Relaxed structures from a DFT study of Fe on Ge's site in GeO2 (P3121)

They can include metastable forms and reference structures, such as a clean host or a free molecule. Learned potentials proposed many of the starting structures, and made any amorphous part.

A periodic cell (1 Fe, 23 Ge and 48 O atoms, charge -4), relaxed in HSE06 with forces of up to 0.22 eV/Å left:
72
Lattice="-4.9875 -8.6387 0 -9.9751 0 0 0 0 -11.3487" pbc="T T T"
Ge -8.627 -6.27 -11.332
Ge -11.156 -2.049 -11.294
Ge -6.227 -1.671 -11.236
O -4.356 -4.58 -10.974
O -9.261 -4.748 -10.773
O -1.771 -0.479 -10.834
O -6.805 -0.139 -10.825
O -4.21 -7.221 -10.112
O -8.686 -7.32 -9.941
O -11.328 -3.138 -9.931
O -6.284 -2.845 -9.915
Ge -5.28 -4.204 -9.54
Ge -7.659 -8.625 -9.431
Ge -10.261 -4.412 -9.361
Fe -12.829 -8.304 -9.265
O -8.822 -1.286 -8.974
O -11.19 -5.802 -8.862
O -6.326 -5.477 -8.937
O -3.695 -1.28 -8.892
O -4.209 -3.905 -8.172
O -6.626 -8.181 -8.098
O -9.275 -3.922 -8.014
O -11.475 -8.492 -7.855
Ge -5.987 -6.618 -7.652
Ge -8.607 -2.317 -7.66
Ge -3.596 -2.395 -7.559
Ge -10.961 -6.919 -7.483
O -4.309 -6.852 -7.183
O -9.262 -6.892 -7.04
O -6.995 -2.684 -7.044
O -1.958 -2.671 -7.022
O -6.778 -6.048 -6.175
O -9.41 -1.754 -6.166
O -4.458 -1.761 -6.177
O -11.797 -6.101 -6.131
Ge -13.482 -6.277 -5.721
Ge -8.436 -6.25 -5.65
Ge -11.045 -2.012 -5.662
Ge -6.142 -1.931 -5.739
O -4.148 -4.741 -5.167
O -9.103 -4.736 -5.093
O -1.75 -0.487 -5.149
O -6.689 -0.416 -5.079
O -13.79 -7.395 -4.399
O -6.261 -3.018 -4.359
O -8.688 -7.345 -4.298
O -11.204 -3.079 -4.28
Ge -5.245 -4.333 -3.852
Ge -2.747 -0.068 -3.773
Ge -7.777 -0.024 -3.772
Ge -10.168 -4.383 -3.749
O -6.348 -5.614 -3.371
O -11.217 -5.678 -3.236
O -8.796 -1.342 -3.246
O -3.8 -1.339 -3.227
O -6.727 -8.258 -2.414
O -11.814 -8.228 -2.373
O -9.189 -3.957 -2.358
O -4.331 -3.914 -2.418
Ge -6.159 -6.664 -1.977
Ge -11.196 -6.702 -1.801
Ge -8.608 -2.387 -1.843
Ge -3.74 -2.388 -1.81
O -4.476 -6.765 -1.577
O -9.539 -6.962 -1.304
O -2.087 -2.674 -1.31
O -6.979 -2.515 -1.275
O -7.006 -6.017 -0.58
O -12.073 -5.931 -0.509
O -9.545 -1.777 -0.514
O -4.55 -1.627 -0.474
Ge -3.782 -6.207 -0.043

A periodic cell (1 Fe, 23 Ge and 48 O atoms, charge -4, net moment 4 μB), relaxed in HSE06 with forces of up to 0.18 eV/Å left:
72
Lattice="-4.9875 -8.6387 0 -9.9751 0 0 0 0 -11.3487" pbc="T T T"
Ge -8.622 -6.261 -11.332
Ge -3.737 -6.203 -11.31
Ge -11.078 -2.03 -11.29
O -6.639 -0.183 -10.991
O -4.325 -4.576 -10.942
O -9.249 -4.739 -10.767
O -1.731 -0.467 -10.837
O -14.076 -7.157 -9.969
O -6.271 -2.842 -9.987
O -8.684 -7.319 -9.948
O -11.321 -3.13 -9.95
Ge -5.282 -4.193 -9.532
Fe -12.822 -8.555 -9.419
Ge -7.651 -8.623 -9.445
Ge -10.257 -4.395 -9.366
O -9.006 -1.456 -8.973
O -11.24 -5.744 -8.884
O -6.343 -5.456 -8.932
O -3.698 -1.27 -8.904
O -6.646 -8.16 -8.097
O -4.246 -3.876 -8.146
O -9.294 -4.017 -7.963
O -11.61 -8.385 -7.893
Ge -6.036 -6.591 -7.633
Ge -8.679 -2.395 -7.618
Ge -3.611 -2.368 -7.555
Ge -11.048 -6.843 -7.508
O -4.386 -6.817 -7.118
O -7.018 -2.662 -7.073
O -9.35 -6.892 -7.044
O -1.978 -2.652 -7.008
O -6.861 -6.027 -6.174
O -4.494 -1.721 -6.193
O -11.852 -6.048 -6.128
O -9.423 -1.806 -6.114
Ge -8.517 -6.25 -5.663
Ge -13.526 -6.246 -5.695
Ge -6.171 -1.932 -5.743
Ge -11.074 -2.012 -5.631
O -4.182 -4.703 -5.166
O -9.161 -4.739 -5.075
O -1.734 -0.459 -5.149
O -6.733 -0.409 -5.116
O -13.802 -7.359 -4.362
O -6.278 -3.007 -4.352
O -8.716 -7.348 -4.303
O -11.252 -3.079 -4.253
Ge -5.247 -4.308 -3.829
Ge -7.787 -0.011 -3.783
Ge -2.728 -0.033 -3.774
Ge -10.209 -4.381 -3.719
O -6.311 -5.608 -3.326
O -3.742 -1.347 -3.251
O -11.252 -5.672 -3.195
O -8.803 -1.329 -3.248
O -11.79 -8.24 -2.404
O -6.712 -8.237 -2.406
O -9.195 -3.95 -2.353
O -4.256 -3.931 -2.436
Ge -6.124 -6.658 -1.931
Ge -8.575 -2.389 -1.863
Ge -3.603 -2.419 -1.862
Ge -11.19 -6.728 -1.78
O -4.459 -6.798 -1.468
O -1.95 -2.664 -1.35
O -6.918 -2.567 -1.375
O -9.512 -6.944 -1.324
O -12.038 -5.96 -0.47
O -6.99 -6.009 -0.549
O -9.45 -1.761 -0.491
O -4.42 -1.716 -0.505
Ge -6.115 -1.739 -0.016

A periodic cell (1 Fe, 23 Ge and 48 O atoms, charge -2, net moment 4 μB), relaxed in HSE06 with forces of up to 0.11 eV/Å left:
72
Lattice="-4.9875 -8.6387 0 -9.9751 0 0 0 0 -11.3487" pbc="T T T"
Ge -3.662 -6.217 -11.34
Ge -11.08 -1.999 -11.321
O -4.278 -4.635 -10.906
O -6.741 -0.345 -10.921
O -9.213 -4.735 -10.796
O -1.717 -0.447 -10.824
O -8.715 -7.337 -9.978
O -13.867 -7.205 -9.97
O -11.266 -3.088 -9.969
O -6.253 -2.936 -9.989
Fe -12.81 -8.632 -9.451
Ge -7.688 -8.637 -9.457
Ge -5.243 -4.255 -9.504
Ge -10.226 -4.377 -9.413
O -11.232 -5.699 -8.926
O -6.28 -5.547 -8.945
O -8.874 -1.431 -8.945
O -3.725 -1.298 -8.934
O -6.697 -8.192 -8.095
O -4.231 -3.899 -8.119
O -11.72 -8.284 -7.989
O -9.264 -3.998 -8.009
Ge -6.083 -6.64 -7.598
Ge -8.643 -2.419 -7.577
Ge -3.614 -2.372 -7.566
Ge -11.093 -6.768 -7.538
O -4.451 -6.894 -7.06
O -9.426 -6.937 -7.038
O -6.989 -2.651 -7.048
O -1.976 -2.615 -7.033
O -11.92 -6.023 -6.173
O -6.936 -6.023 -6.197
O -4.486 -1.721 -6.202
O -9.44 -1.774 -6.148
Ge -13.569 -6.255 -5.682
Ge -8.578 -6.264 -5.68
Ge -11.088 -1.975 -5.655
Ge -6.142 -1.944 -5.706
O -4.223 -4.713 -5.172
O -6.731 -0.404 -5.15
O -1.728 -0.427 -5.154
O -9.197 -4.735 -5.128
O -13.745 -7.33 -4.312
O -8.723 -7.332 -4.302
O -11.246 -3.041 -4.282
O -6.259 -2.999 -4.314
Ge -12.723 -8.638 -3.783
Ge -10.211 -4.343 -3.765
Ge -5.229 -4.301 -3.804
Ge -2.723 -0.006 -3.784
O -11.24 -5.646 -3.259
O -6.264 -5.606 -3.292
O -8.756 -1.311 -3.262
O -3.734 -1.321 -3.27
O -11.727 -8.232 -2.411
O -6.719 -8.22 -2.412
O -9.214 -3.925 -2.393
O -4.226 -3.909 -2.433
Ge -11.134 -6.691 -1.857
Ge -6.103 -6.669 -1.915
Ge -8.587 -2.381 -1.887
Ge -3.605 -2.38 -1.883
O -9.479 -6.917 -1.359
O -4.454 -6.868 -1.421
O -6.939 -2.609 -1.39
O -1.962 -2.625 -1.363
O -11.983 -5.978 -0.52
O -6.964 -6.029 -0.534
O -9.45 -1.742 -0.513
O -4.449 -1.693 -0.53
Ge -8.602 -6.265 0.001
Ge -6.116 -1.861 -0.025

A periodic cell (1 Fe, 23 Ge and 48 O atoms, charge -4, net moment 4 μB), relaxed in HSE06:
72
Lattice="-4.9875 -8.6387 0 -9.9751 0 0 0 0 -11.3487" pbc="T T T"
Ge -8.614 -6.268 -11.346
Ge -3.714 -6.204 -11.306
Ge -11.053 -2.029 -11.292
O -4.309 -4.579 -10.95
O -6.655 -0.226 -11
O -9.24 -4.75 -10.772
O -1.698 -0.464 -10.83
O -8.695 -7.343 -9.976
O -11.304 -3.136 -9.96
O -6.263 -2.875 -10.005
O -14.031 -7.13 -9.939
Fe -12.823 -8.588 -9.461
Ge -5.269 -4.217 -9.537
Ge -2.671 0 -9.459
Ge -10.246 -4.405 -9.37
O -8.986 -1.47 -8.989
O -11.235 -5.747 -8.893
O -6.328 -5.487 -8.948
O -3.695 -1.305 -8.939
O -6.679 -8.171 -8.094
O -4.249 -3.892 -8.139
O -9.278 -4.022 -7.974
O -11.636 -8.399 -7.904
Ge -6.054 -6.607 -7.632
Ge -8.665 -2.4 -7.626
Ge -3.608 -2.377 -7.566
Ge -11.073 -6.859 -7.522
O -4.423 -6.863 -7.079
O -7.009 -2.673 -7.069
O -9.378 -6.928 -7.045
O -1.971 -2.642 -7.022
O -11.878 -6.046 -6.155
O -6.896 -6.013 -6.2
O -4.485 -1.71 -6.207
O -9.418 -1.797 -6.131
Ge -6.163 -1.919 -5.752
Ge -8.545 -6.253 -5.684
Ge -13.541 -6.246 -5.689
Ge -11.067 -2 -5.645
O -4.192 -4.694 -5.182
O -1.712 -0.442 -5.155
O -9.186 -4.74 -5.106
O -6.733 -0.391 -5.137
O -13.779 -7.331 -4.326
O -8.71 -7.336 -4.311
O -11.25 -3.065 -4.266
O -6.261 -2.982 -4.348
Ge -5.23 -4.284 -3.827
Ge -7.772 -0.007 -3.787
Ge -2.715 -0.017 -3.787
Ge -10.214 -4.373 -3.739
O -6.281 -5.589 -3.316
O -8.787 -1.333 -3.264
O -3.724 -1.335 -3.265
O -11.254 -5.671 -3.222
O -11.763 -8.25 -2.41
O -6.71 -8.217 -2.414
O -9.191 -3.957 -2.376
O -4.22 -3.916 -2.447
Ge -6.106 -6.65 -1.931
Ge -8.56 -2.4 -1.883
Ge -3.583 -2.398 -1.871
Ge -11.177 -6.723 -1.806
O -4.452 -6.828 -1.446
O -6.901 -2.59 -1.399
O -1.934 -2.643 -1.356
O -9.5 -6.934 -1.348
O -6.981 -6.007 -0.551
O -12.023 -5.96 -0.492
O -9.427 -1.772 -0.504
O -4.412 -1.693 -0.523
Ge -6.104 -1.771 -0.031

A periodic cell (1 Fe, 23 Ge and 48 O atoms, charge -1, net moment 5 μB), relaxed in DD-RSH-CAM with forces of up to 0.20 eV/Å left:
72
Lattice="-4.9875 -8.6387 0 -9.9751 0 0 0 0 -11.3487" pbc="T T T"
Ge -11.091 -2.016 -11.321
O -4.275 -4.684 -10.873
O -6.724 -0.408 -10.918
O -9.217 -4.796 -10.765
O -1.716 -0.501 -10.789
O -8.664 -7.37 -10.018
O -13.83 -7.237 -10.018
O -11.21 -3.111 -10.004
O -6.205 -2.976 -10.031
Fe -12.773 -8.637 -9.458
Ge -7.661 -8.637 -9.458
Ge -5.215 -4.26 -9.502
Ge -10.202 -4.375 -9.413
O -11.191 -5.661 -8.885
O -6.223 -5.523 -8.91
O -8.838 -1.402 -8.897
O -3.674 -1.267 -8.896
O -4.23 -3.839 -8.15
O -6.701 -8.134 -8.13
O -11.714 -8.226 -7.998
O -9.262 -3.953 -8.041
Ge -6.101 -6.62 -7.595
Ge -8.662 -2.407 -7.567
Ge -3.631 -2.347 -7.567
Ge -11.108 -6.737 -7.532
O -9.479 -6.899 -6.994
O -4.507 -6.861 -7.021
O -7.047 -2.636 -6.999
O -2.037 -2.589 -6.989
O -11.971 -6.041 -6.197
O -6.986 -6.046 -6.232
O -9.496 -1.813 -6.17
O -4.539 -1.747 -6.239
Ge -13.582 -6.278 -5.682
Ge -8.589 -6.28 -5.677
Ge -11.108 -2.001 -5.652
Ge -6.154 -1.972 -5.703
O -9.194 -4.788 -5.091
O -4.221 -4.774 -5.13
O -6.731 -0.471 -5.112
O -1.724 -0.484 -5.114
O -13.696 -7.365 -4.35
O -8.67 -7.359 -4.337
O -11.206 -3.073 -4.312
O -6.202 -3.031 -4.345
Ge -10.186 -4.338 -3.766
Ge -5.199 -4.303 -3.799
Ge -7.71 0 -3.784
Ge -2.694 -0.001 -3.784
O -6.218 -5.57 -3.257
O -11.189 -5.611 -3.223
O -8.707 -1.277 -3.221
O -3.679 -1.285 -3.233
O -11.724 -8.167 -2.452
O -6.715 -8.155 -2.451
O -4.21 -3.852 -2.472
O -9.211 -3.864 -2.434
Ge -11.144 -6.667 -1.863
Ge -6.123 -6.639 -1.915
Ge -8.596 -2.359 -1.886
Ge -3.603 -2.36 -1.89
O -4.512 -6.827 -1.396
O -6.985 -2.597 -1.368
O -9.53 -6.892 -1.325
O -2.001 -2.597 -1.332
O -12.038 -6.003 -0.567
O -7.028 -6.049 -0.578
O -4.493 -1.736 -0.575
O -9.498 -1.774 -0.548
Ge -8.622 -6.289 0.001
Ge -3.678 -6.231 0.001
Ge -6.122 -1.899 -0.035

A periodic cell (1 Fe, 23 Ge and 48 O atoms, charge -2), relaxed in DD-RSH-CAM with forces of up to 0.22 eV/Å left:
72
Lattice="-4.9875 -8.6387 0 -9.9751 0 0 0 0 -11.3487" pbc="T T T"
Ge -8.624 -6.295 -11.347
Ge -3.73 -6.202 -11.336
Ge -11.07 -2.09 -11.269
O -6.697 -0.216 -11.015
O -4.318 -4.609 -10.94
O -1.685 -0.558 -10.779
O -9.218 -4.82 -10.72
O -8.604 -7.384 -10.032
O -14.01 -7.177 -10.033
O -11.245 -3.206 -9.975
O -6.188 -2.837 -10.019
Ge -5.235 -4.175 -9.556
Ge -7.596 -8.634 -9.456
Fe -12.836 -8.604 -9.443
Ge -10.222 -4.453 -9.357
O -11.172 -5.792 -8.884
O -6.259 -5.418 -8.932
O -8.967 -1.474 -8.921
O -3.618 -1.236 -8.866
O -4.221 -3.813 -8.2
O -6.647 -8.08 -8.147
O -9.304 -4.021 -7.973
O -11.666 -8.408 -7.884
Ge -6.062 -6.548 -7.653
Ge -8.696 -2.43 -7.597
Ge -3.628 -2.342 -7.565
Ge -11.099 -6.885 -7.524
O -4.473 -6.784 -7.072
O -9.446 -6.923 -6.996
O -7.078 -2.675 -7.012
O -2.053 -2.626 -6.948
O -6.957 -6.022 -6.265
O -4.559 -1.741 -6.257
O -11.931 -6.086 -6.199
O -9.483 -1.873 -6.139
Ge -6.187 -1.95 -5.755
Ge -13.553 -6.274 -5.704
Ge -8.556 -6.279 -5.7
Ge -11.093 -2.049 -5.628
O -9.169 -4.81 -5.062
O -4.187 -4.772 -5.132
O -6.751 -0.476 -5.094
O -1.695 -0.523 -5.1
O -13.734 -7.384 -4.394
O -8.618 -7.364 -4.357
O -6.185 -3.004 -4.381
O -11.204 -3.122 -4.287
Ge -5.193 -4.276 -3.829
Ge -7.749 -0.004 -3.787
Ge -2.665 -0.011 -3.783
Ge -10.167 -4.376 -3.737
O -6.241 -5.529 -3.295
O -11.168 -5.641 -3.182
O -8.741 -1.272 -3.194
O -3.635 -1.291 -3.209
O -11.76 -8.163 -2.466
O -6.683 -8.131 -2.466
O -4.213 -3.837 -2.492
O -9.177 -3.875 -2.425
Ge -6.122 -6.596 -1.95
Ge -8.577 -2.365 -1.866
Ge -3.598 -2.368 -1.858
Ge -11.184 -6.694 -1.806
O -4.503 -6.738 -1.459
O -9.558 -6.909 -1.298
O -2.004 -2.642 -1.288
O -6.963 -2.548 -1.347
O -7.05 -6.021 -0.624
O -4.486 -1.702 -0.572
O -12.076 -5.972 -0.547
O -9.495 -1.835 -0.523
Ge -6.135 -1.739 -0.026

A periodic cell (1 Fe, 23 Ge and 48 O atoms, charge -4), relaxed in DD-RSH-CAM with forces of up to 0.18 eV/Å left:
72
Lattice="-4.9875 -8.6387 0 -9.9751 0 0 0 0 -11.3487" pbc="T T T"
Ge -8.631 -6.283 -11.332
Ge -11.106 -2.061 -11.282
Ge -6.157 -1.73 -11.343
O -6.706 -0.206 -10.957
O -4.34 -4.616 -10.935
O -1.736 -0.528 -10.796
O -9.245 -4.797 -10.728
O -14.075 -7.213 -10.079
O -8.622 -7.343 -9.981
O -11.262 -3.158 -9.956
O -6.224 -2.843 -9.996
Ge -5.257 -4.179 -9.545
Ge -7.614 -8.618 -9.436
Fe -12.818 -8.498 -9.385
Ge -10.235 -4.415 -9.355
O -11.185 -5.754 -8.852
O -6.279 -5.429 -8.916
O -8.936 -1.395 -8.908
O -3.638 -1.231 -8.85
O -4.216 -3.823 -8.204
O -6.63 -8.099 -8.128
O -9.29 -3.966 -7.992
O -11.591 -8.381 -7.876
Ge -6.032 -6.561 -7.637
Ge -8.672 -2.381 -7.601
Ge -3.611 -2.355 -7.555
Ge -11.039 -6.852 -7.496
O -4.405 -6.769 -7.115
O -9.373 -6.867 -7.011
O -7.049 -2.645 -7.034
O -2.017 -2.644 -6.97
O -11.88 -6.086 -6.155
O -6.887 -6.039 -6.212
O -4.527 -1.761 -6.223
O -9.462 -1.844 -6.132
Ge -13.526 -6.267 -5.702
Ge -8.507 -6.264 -5.663
Ge -6.172 -1.951 -5.739
Ge -11.082 -2.044 -5.627
O -4.173 -4.761 -5.13
O -6.726 -0.467 -5.077
O -1.73 -0.523 -5.114
O -9.144 -4.789 -5.046
O -13.757 -7.4 -4.412
O -6.23 -3.036 -4.388
O -8.655 -7.374 -4.34
O -11.207 -3.115 -4.279
Ge -5.228 -4.313 -3.833
Ge -7.767 -0.016 -3.783
Ge -2.704 -0.042 -3.775
Ge -10.177 -4.385 -3.724
O -6.291 -5.58 -3.325
O -11.192 -5.656 -3.176
O -8.765 -1.303 -3.212
O -3.701 -1.321 -3.211
O -4.283 -3.87 -2.458
O -11.797 -8.186 -2.431
O -6.713 -8.188 -2.439
O -9.2 -3.901 -2.381
Ge -6.153 -6.63 -1.958
Ge -8.599 -2.371 -1.857
Ge -11.199 -6.708 -1.79
Ge -3.647 -2.393 -1.847
O -4.51 -6.736 -1.499
O -9.568 -6.936 -1.273
O -2.035 -2.657 -1.29
O -6.981 -2.534 -1.322
O -7.044 -6.023 -0.604
O -12.088 -5.977 -0.519
O -9.518 -1.802 -0.519
O -4.502 -1.707 -0.535
Ge -3.764 -6.207 -0.012

A periodic cell (1 Fe, 23 Ge and 48 O atoms, charge -2, net moment 4 μB), relaxed in DD-RSH-CAM:
72
Lattice="-4.9875 -8.6387 0 -9.9751 0 0 0 0 -11.3487" pbc="T T T"
Ge -8.615 -6.285 -11.347
Ge -11.087 -2.015 -11.32
O -4.278 -4.674 -10.885
O -6.737 -0.4 -10.915
O -9.213 -4.788 -10.761
O -1.715 -0.498 -10.79
O -8.672 -7.367 -10.014
O -13.832 -7.227 -10.009
O -11.217 -3.107 -9.996
O -6.21 -2.968 -10.025
Fe -12.784 -8.633 -9.456
Ge -7.666 -8.637 -9.457
Ge -5.22 -4.263 -9.505
Ge -10.205 -4.37 -9.411
O -11.191 -5.666 -8.889
O -6.231 -5.528 -8.918
O -8.839 -1.406 -8.907
O -3.683 -1.268 -8.897
O -4.228 -3.847 -8.154
O -6.696 -8.14 -8.129
O -11.719 -8.232 -7.998
O -9.263 -3.958 -8.032
Ge -6.093 -6.622 -7.597
Ge -8.655 -2.408 -7.569
Ge -3.627 -2.353 -7.566
Ge -11.104 -6.742 -7.532
O -9.47 -6.899 -7.002
O -4.492 -6.862 -7.031
O -7.035 -2.631 -7.012
O -2.025 -2.594 -6.996
O -11.957 -6.033 -6.196
O -6.976 -6.041 -6.231
O -9.486 -1.809 -6.171
O -4.53 -1.743 -6.235
Ge -13.575 -6.271 -5.683
Ge -8.584 -6.274 -5.676
Ge -11.104 -1.995 -5.653
Ge -6.151 -1.962 -5.704
O -9.196 -4.778 -5.097
O -4.224 -4.764 -5.137
O -6.735 -0.459 -5.117
O -1.725 -0.475 -5.121
O -13.704 -7.357 -4.348
O -8.679 -7.356 -4.336
O -11.214 -3.067 -4.31
O -6.215 -3.027 -4.346
Ge -10.193 -4.339 -3.766
Ge -5.211 -4.305 -3.802
Ge -7.72 0 -3.783
Ge -2.702 -0.005 -3.784
O -6.231 -5.58 -3.263
O -11.197 -5.618 -3.224
O -8.717 -1.284 -3.225
O -3.69 -1.295 -3.236
O -4.221 -3.865 -2.465
O -11.73 -8.179 -2.445
O -6.716 -8.171 -2.445
O -9.214 -3.875 -2.428
Ge -11.142 -6.675 -1.86
Ge -6.12 -6.649 -1.916
Ge -8.592 -2.366 -1.885
Ge -3.606 -2.369 -1.888
O -4.501 -6.831 -1.398
O -6.976 -2.601 -1.368
O -9.523 -6.896 -1.326
O -2 -2.607 -1.329
O -12.028 -6 -0.555
O -7.014 -6.048 -0.57
O -4.49 -1.733 -0.566
O -9.489 -1.774 -0.541
Ge -3.674 -6.225 0.001
Ge -6.124 -1.891 -0.032

A periodic cell (1 Fe, 23 Ge and 48 O atoms, charge -4, net moment 4 μB), relaxed in DD-RSH-CAM:
72
Lattice="-4.9875 -8.6387 0 -9.9751 0 0 0 0 -11.3487" pbc="T T T"
Ge -8.624 -6.286 -11.344
Ge -3.729 -6.209 -11.325
Ge -11.06 -2.058 -11.288
O -6.648 -0.257 -11.007
O -4.314 -4.612 -10.937
O -1.691 -0.525 -10.796
O -9.233 -4.804 -10.732
O -8.637 -7.373 -10.014
O -14.017 -7.152 -9.99
O -11.254 -3.168 -9.98
O -6.219 -2.88 -10.033
Fe -12.818 -8.606 -9.455
Ge -7.62 -8.636 -9.458
Ge -5.247 -4.206 -9.546
Ge -10.229 -4.418 -9.366
O -11.198 -5.741 -8.869
O -6.272 -5.455 -8.929
O -8.993 -1.465 -8.935
O -3.64 -1.266 -8.898
O -4.24 -3.833 -8.184
O -6.669 -8.108 -8.128
O -9.287 -4.003 -7.986
O -11.628 -8.363 -7.902
Ge -6.058 -6.576 -7.634
Ge -8.69 -2.409 -7.601
Ge -3.622 -2.354 -7.569
Ge -11.077 -6.841 -7.516
O -4.455 -6.819 -7.067
O -9.414 -6.883 -7.014
O -7.058 -2.644 -7.041
O -2.025 -2.624 -6.981
O -11.912 -6.064 -6.181
O -6.931 -6.02 -6.236
O -4.536 -1.733 -6.247
O -9.47 -1.852 -6.137
Ge -6.176 -1.939 -5.751
Ge -13.546 -6.262 -5.698
Ge -8.544 -6.259 -5.681
Ge -11.093 -2.025 -5.636
O -4.195 -4.748 -5.155
O -9.181 -4.783 -5.069
O -6.747 -0.453 -5.107
O -1.713 -0.492 -5.123
O -13.738 -7.362 -4.372
O -6.215 -3.01 -4.384
O -8.659 -7.358 -4.346
O -11.219 -3.092 -4.283
Ge -5.212 -4.29 -3.832
Ge -7.756 -0.005 -3.787
Ge -2.693 -0.015 -3.785
Ge -10.191 -4.365 -3.733
O -6.252 -5.563 -3.298
O -11.206 -5.638 -3.184
O -8.746 -1.298 -3.217
O -3.674 -1.311 -3.229
O -4.218 -3.874 -2.484
O -11.765 -8.186 -2.449
O -6.708 -8.168 -2.445
O -9.19 -3.898 -2.404
Ge -6.126 -6.625 -1.939
Ge -8.567 -2.378 -1.872
Ge -3.582 -2.394 -1.877
Ge -11.184 -6.701 -1.808
O -4.498 -6.778 -1.439
O -6.939 -2.569 -1.371
O -9.545 -6.909 -1.31
O -1.968 -2.635 -1.319
O -7.028 -6.024 -0.59
O -4.445 -1.743 -0.553
O -12.065 -5.988 -0.52
O -9.463 -1.811 -0.516
Ge -6.106 -1.782 -0.039

A periodic cell (24 Ge and 48 O atoms), relaxed in DD-RSH-CAM with forces of up to 0.11 eV/Å left:
72
Lattice="-4.9875 -8.6387 0 -9.9751 0 0 0 0 -11.3487" pbc="T T T"
Ge -11.116 -1.986 -11.344
O -9.216 -4.787 -10.785
O -4.251 -4.773 -10.806
O -6.747 -0.451 -10.802
O -1.731 -0.477 -10.794
O -13.71 -7.361 -10.011
O -8.69 -7.366 -10.016
O -11.207 -3.062 -10.008
O -6.212 -3.016 -10.005
Ge -12.705 -8.633 -9.458
Ge -7.685 -8.634 -9.458
Ge -10.198 -4.329 -9.45
Ge -5.21 -4.299 -9.464
O -11.197 -5.613 -8.909
O -6.22 -5.563 -8.902
O -8.717 -1.271 -8.906
O -3.702 -1.258 -8.891
O -11.737 -8.175 -8.112
O -6.703 -8.157 -8.132
O -9.235 -3.856 -8.11
O -4.224 -3.842 -8.134
Ge -11.112 -6.676 -7.562
Ge -6.12 -6.648 -7.574
Ge -8.624 -2.348 -7.569
Ge -3.628 -2.341 -7.562
O -9.504 -6.909 -7.014
O -4.513 -6.867 -7.024
O -7.019 -2.585 -7.019
O -2.03 -2.587 -6.997
O -11.995 -6.072 -6.215
O -7.016 -6.059 -6.231
O -9.505 -1.749 -6.219
O -4.532 -1.727 -6.236
Ge -8.62 -6.294 -5.676
Ge -3.632 -6.279 -5.673
Ge -11.11 -1.977 -5.665
Ge -6.136 -1.961 -5.683
O -9.225 -4.789 -5.122
O -4.226 -4.771 -5.116
O -6.746 -0.461 -5.121
O -1.738 -0.47 -5.118
O -13.712 -7.366 -4.344
O -8.703 -7.369 -4.339
O -11.196 -3.05 -4.325
O -6.206 -3.031 -4.34
Ge -10.194 -4.33 -3.78
Ge -5.213 -4.312 -3.787
Ge -7.722 0 -3.783
Ge -2.712 -0.003 -3.783
O -11.189 -5.61 -3.229
O -6.216 -5.592 -3.247
O -8.722 -1.276 -3.228
O -3.712 -1.277 -3.229
O -11.744 -8.173 -2.44
O -6.727 -8.171 -2.447
O -9.215 -3.867 -2.446
O -4.252 -3.852 -2.439
Ge -11.128 -6.675 -1.882
Ge -6.129 -6.661 -1.903
Ge -8.623 -2.357 -1.893
Ge -3.639 -2.349 -1.888
O -4.523 -6.88 -1.35
O -9.526 -6.914 -1.324
O -7.013 -2.562 -1.346
O -2.038 -2.591 -1.33
O -7.024 -6.05 -0.57
O -4.522 -1.724 -0.554
O -12.012 -6.047 -0.548
O -9.51 -1.763 -0.549
Ge -8.621 -6.291 -0.003
Ge -3.642 -6.282 0.001
Ge -6.129 -1.952 -0.003

A periodic cell (1 Fe, 23 Ge and 48 O atoms, charge +2, net moment 2 μB), relaxed in HSE06:
72
Lattice="-4.9875 -8.6387 0 -9.9751 0 0 0 0 -11.3487" pbc="T T T"
Ge -11.069 -1.948 -11.33
O -6.698 -0.461 -10.911
O -9.257 -4.755 -10.847
O -4.231 -4.611 -10.8
O -1.685 -0.403 -10.81
O -13.802 -7.295 -10.145
O -8.763 -7.366 -9.995
O -6.271 -2.976 -9.973
O -11.206 -2.998 -9.942
Ge -7.706 -8.637 -9.46
Ge -10.249 -4.365 -9.483
Fe -12.735 -8.636 -9.419
Ge -5.255 -4.29 -9.402
O -6.241 -5.631 -8.956
O -3.75 -1.304 -8.956
O -11.283 -5.651 -8.937
O -8.86 -1.348 -8.741
O -11.721 -8.205 -8.099
O -6.707 -8.223 -8.094
O -9.183 -4.019 -8.122
O -4.264 -3.882 -8.05
Ge -6.117 -6.682 -7.558
Ge -3.619 -2.341 -7.563
Ge -11.078 -6.654 -7.522
Ge -8.625 -2.597 -7.352
O -4.448 -6.899 -7.097
O -9.439 -6.905 -7.049
O -6.954 -2.648 -6.987
O -1.982 -2.601 -7.043
O -11.952 -6.04 -6.167
O -6.955 -6.015 -6.191
O -4.474 -1.664 -6.206
O -9.494 -1.746 -6.143
Ge -8.592 -6.251 -5.663
Ge -3.631 -6.27 -5.679
Ge -6.08 -1.94 -5.623
Ge -1.193 -1.945 -5.642
O -9.222 -4.691 -5.192
O -4.235 -4.728 -5.161
O -6.762 -0.415 -5.154
O -1.756 -0.381 -5.169
O -13.767 -7.34 -4.315
O -8.755 -7.302 -4.286
O -11.276 -3.015 -4.278
O -6.199 -2.986 -4.245
Ge -12.741 -8.634 -3.781
Ge -7.737 -8.619 -3.794
Ge -10.219 -4.31 -3.802
Ge -5.199 -4.323 -3.772
O -11.224 -5.639 -3.314
O -6.263 -5.602 -3.274
O -3.731 -1.328 -3.297
O -8.777 -1.297 -3.248
O -11.779 -8.213 -2.381
O -6.758 -8.228 -2.405
O -9.246 -3.913 -2.409
O -4.193 -3.943 -2.381
Ge -11.084 -6.684 -1.939
Ge -6.178 -6.677 -1.916
Ge -8.636 -2.377 -1.899
Ge -3.532 -2.39 -1.941
O -9.474 -6.959 -1.37
O -4.517 -6.904 -1.381
O -6.967 -2.621 -1.425
O -1.908 -2.607 -1.372
O -11.946 -5.986 -0.562
O -6.983 -6.018 -0.524
O -4.404 -1.748 -0.549
O -9.392 -1.737 -0.449
Ge -3.64 -6.042 -0.185
Ge -6.013 -2.111 -0.1
Ge -8.619 -6.288 -0.008
